First-principles data

Sc7As2Te2 (space group Imm2) / r2SCAN+rVV10 / shear modulus: 48 GPa / Young's modulus: 119 GPa
Sn2Te5 (space group C2/m) / DFT (r2SCAN) / volume: 32.1 Å³/atom
Ho2Co2Ga (space group Immm) / DFT (r2SCAN) / bulk modulus: 92 GPa
GeSc5Te4 (space group R-3m) / r2SCAN+rVV10 / shear modulus: 43 GPa / Young's modulus: 108 GPa
As2GdPd3 (space group C2/m) / DFT (r2SCAN) (remark: the magnetic order is undecided) / largest atomic moment: 7.07 μB / magnetisation: 0.00 T / size of the spin polarisation at Fermi level: 0.00 % / lead of parallel spins over the best other order: -1 meV per magnetic atom
(0 0 1) Cl2Li4O surface (space group I4/mmm) / DFT (r2SCAN) / ionization energy: 6.08 eV
Ge7MoO32Zr8 (space group I-4) / hybrid DFT (HSE06) / density: 6.10 g/cm³ / energy above competing phases: 18 meV/atom
Mn2O6Sc (space group P-31m) / DFT (r2SCAN) / bulk modulus: 192 GPa
Al2Se3 (space group P-3m1) / r2SCAN+rVV10 / net moment: 0.00 μB/atom
alpha′-NaO5V2 / r2SCAN+U / volume: 12.2 Å³/atom; vs observed: volume = 12.25 Å³/atom (295 K, diffraction)
(1 1 1) HfSiV surface (space group P4/nmm) / DFT (r2SCAN) / work function: 4.41 eV
GaRh4Sc3 (space group R-3m) / DFT (r2SCAN) / volume: 15.7 Å³/atom